- Ti2TcSn (Fm-3m): r2SCAN maximum local moment m_max 0.30 μ_B, volume magnetization μ_0M 0.10 T, magnitude of the spin polarization at the Fermi level 38 %
- 2H-barium manganese trioxide (P6_3/mmc): r²SCAN+U maximum local moment m_max 2.54 μ_B, volume magnetization μ_0M 0.00 T, magnetic energy difference ΔE = E_other − E_FM (lowest-energy other order) -106.4 meV per magnetic atom [experimental value: ordered moment = 1.31 μB (for Mn, 1.7 K, neutron powder diffraction)]
- TiVBr2Cl2 (P2/c): r²SCAN+U+rVV10 maximum local moment m_max 2.47 μ_B, volume magnetization μ_0M 0.00 T, magnetic energy difference ΔE = E_other − E_FM (lowest-energy other order) -130 meV per magnetic atom
- YCoB4 (Cmmm): r2SCAN maximum local moment m_max 0.72 μ_B, magnitude of the spin polarization at the Fermi level 1 %